DFT results

According to PBEsol+U+SOC, SmLiS₂ (R3̄m) has a highest spin magnetic moment among all atomic sites of 4.915 μ_B and a largest orbital moment magnitude on any atom of 2.781 μ_B.

At the N12-SX level, In₂HgCu₂Se₄S (Cm) shows a calculated E_gap of 0.43 eV.

According to HSE, GaGe₂Sb (I4̄2d) has a formation energy per atom of -0.01 eV/atom.

According to AK13, GaAl₄P₄As (Imm2) has a harmonic average of the effective mass of holes over crystal directions of 0.411 m_e.

At the GGA-PBEsol level, Al₄Cu₃Pt (P4/mmm) shows a cell volume per atom of 13.4 Å3/atom.

According to r2SCAN+rVV10, tetracobalt nitride (Pm3̄m) (-3% biaxial strain in the (111) plane) has a cell volume per atom of 9.8 Å3/atom.

According to r2SCAN+rVV10, Zn₂Ni₂WTi (P3̄m1) has a DOS within ~0.2 eV of E_F of 0.379 states/eV per atom, a direction-averaged ω_p of 3.462 eV, an intraband plasma energy for polarisation parallel to the basal plane of 3.051 eV, a c-axis Drude plasma frequency of 4.164 eV, a direction-averaged ρλ of 16.84 10⁻¹⁶ Ω m² and an in-plane ρλ product of 20.30 10⁻¹⁶ Ω m².

According to r²SCAN, Al₂Pd₄YLa (P6̄m2) has a phonon-induced electrical resistivity parallel to the basal plane at 300 K of 14.28 uOhm cm, a c-axis ρ_e-ph at 300 K of 35.06 uOhm cm, an electron-phonon coupling strength λ of 0.334 and an electron mean free path at 300 K of 8.265 nm.

At the GGA-PBEsol level, CdAgCuGeTe₄ (I4̄) shows a formation energy per atom of -0.12 eV/atom.

At the HSE level, Pd₂HfO₆ (P3̄1m) shows a calculated direct band gap of 2.687 eV.

According to PET-OMat-S (machine-learned potential), Ga2AlP2As (I-4m2) has a minimum optical phonon frequency ω_min at the Γ point (imaginary modes negative) of 81.75 1/cm, a mean phonon thermal conductivity κ_ph at a temperature of 300 K of 25.20 W/(m·K), a κ_L (⊥ c, 300 K) of 28.16 W/(m·K) and an isotropic average of the lattice thermal conductivity tensor at 300 K in the absence of isotopic disorder of 25.58 W/(m·K).

According to r²SCAN, Mg₂Sr₃BaSb₄ (Cm) (remark: without LO-TO splitting) has a top zone-centre optical mode of 250 1/cm.

At the rMS-RPBEl level, HgNa₂Te (Fm3̄m) shows an effective mass of electrons of 0.23 m_e.

According to PET-OMat-S (machine-learned potential), Mn₃Ti₅Ge₄ (C2/m) has a bulk modulus B of 135 GPa.

At the MACE-MPA-0 (machine-learned potential) level, Sr2RhZn (R3m) (remark: without LO-TO splitting) shows a top zone-centre optical mode of 200 1/cm.

At the LAK level, AlGe₂Sb (I4̄2d) shows a cell volume per atom of 27.8 Å3/atom.

At the r²SCAN level, Pt₅Pd₃ (Amm2) shows a S-wave velocity of the polycrystalline material of 1.571 km/s and an elastic-constant Debye temperature T_D of 214.1 K.

At the GGA-PBEsol level, W₅Mo₃ (Pmm2) shows a bulk modulus B of 301 GPa.

At the evGW@r2SCAN level, CsCl-type strontium monotelluride (Pm3̄m) shows a calculated E_gap of 1.79 eV. As measured, SrTe (Fm-3m) has a smallest direct gap of 3.6 eV (optical spectroscopy).

At the HSE level, AuNi₂Pt₃ (P4/mmm) shows a calculated E_gap of 0.00 eV.

At the SCAN+rVV10 level, Al4AsS3 (I4/mmm) shows a formation energy per atom of -0.60 eV/atom.

According to rev-vdW-DF2, AlSiS (R3̄m) (+0.75% biaxial strain in the (0001) plane) has an E_strained − E_unstrained of 1.092 meV/atom and a mean biaxial stress (tension positive) of 1.071 GPa.

According to PET-OMAD-S (machine-learned potential), ZnRh₂Ca₂ (Immm) has a bulk modulus B of 82 GPa.

At the r²SCAN level, CdCo₂ZrHf (C2) shows a lattice parameter a of 6.816 Å, a cell parameter along the b axis of 7.332 Å, a cell length c of 4.248 Å, a D_calc of 10.01 g/cm^3, an average nearest-neighbor distance ⟨d_NN⟩ of 2.470 Å and an average distance from Cd to its 4 nearest neighbors of 2.630 Å.

At the GGA-PBEsol level, Y2PtCu (Amm2) shows a cell volume per atom of 21.2 Å3/atom.

According to r²SCAN, Ta₂Si₃C₅ (P3m1) (-0.75% uniaxial strain along [0001]) has an average lateral strain of 0.151 %.

At the r²SCAN level, Cs2Rb2AuI2Br (Cmmm) shows an ε_∞ (isotropic average) of 2.765 and a directionally averaged long-wavelength refractive index of 1.663.

According to GGA-PBEsol, Ni₂SrBaSi₂ (P4mm) (on the lattice of BaCaNi2Si2) has a ρ(300 K) of 40.4 uOhm cm.

According to PET-MAD-S 1.6+D3(BJ) (machine-learned potential), MgRaPH (P3m1) (+1% biaxial strain in the (0001) plane) has a cell volume per atom of 23.2 Å3/atom.

At the GGA-PBEsol level, wurtsalt ZrZnN₂ (at 2.5 GPa) shows a cell volume per atom of 11.9 Å3/atom.

At the PET-MAD-S 1.6 (machine-learned potential) level, yttrium monoaluminate (Imma) (-1% uniaxial strain along [100]) shows an E_strained − E_unstrained of 1.143 meV/atom and a uniaxial stress (tension positive) of -3.668 GPa.

According to optB88-vdW, ScCsSe₂ (C2/c) has an effective mass of electrons of 1.57 m_e.